## wurtzite magnesium telluride
PET-MAD-S 1.6 (machine-learned potential) results
volume: 33.8 Å³ per atom
experiment: volume 33.00 Å³/atom (diffraction)

## monoclinic BiAg2S3 (P2_1/c)
GGA-PBEsol results
volume: 23.3 Å³ per atom

## hexagonal-diamond Ge (P63/mmc), at 3 GPa
GFN1-xTB (tight binding) results
volume: 23.4 Å³ per atom
experiment: Ge (Fd-3m) at ambient pressure: volume 22.64 Å³/atom (298 K, diffraction)

## KBiF6 (P42/mcm), at 4 GPa
GGA-PBEsol results
volume: 15.6 Å³ per atom
experiment: KBiF6 (P-4c2) at ambient pressure: volume 17.33 Å³/atom (diffraction)

## monoclinic Ti3WO8 (C2/m), biaxial ε∥ = +1%, (001) plane
LDA results
remark: doubtful
volume: 10.4 Å³ per atom

## hexagonal Ga4Ti5 (P6_3/mcm), biaxial ε∥ = -1.6%, (0001) plane
r²SCAN results
volume: 15.5 Å³ per atom
experiment: unstrained Ga4Ti5 (P63/mcm): volume 16.21 Å³/atom (diffraction)

## trigonal Mo4S2Se3Te3 (P3m1)
r2SCAN+rVV10 results
volume: 21.7 Å³ per atom

## rhombohedral AlIn2ScO6 (R3)
GGA-PBEsol results
volume: 11.3 Å³ per atom

## rhombohedral Nb3Na2S6 (R32), +1% strain applied along the [0001] axis
GGA-PBEsol results
volume: 19.1 Å³ per atom

## tetragonal Al9Nb3Ti4 (P4/mmm)
revTPSS results
volume: 16.0 Å³ per atom

## PbHfO2S (P4/mmm), at 12 GPa
PET-OMAD-S (machine-learned potential) results
volume: 15.7 Å³ per atom

## trigonal Al2GaN3 (P3m1)
GGA-PBE results
volume: 11.0 Å³ per atom